Calculated properties

hexagonal Ti₂VC (P6₃/mmc); HSE06; average volume per atom: 13.1 Å3/atom
wurtzite InP, -1.6% biaxial strain in the (11-20) plane; CHGNet 0.3.0 (machine-learned potential); average volume per atom: 26.2 Å3/atom [measured: unstrained InP (F-43m): volume 25.03 Å³/atom (diffraction)]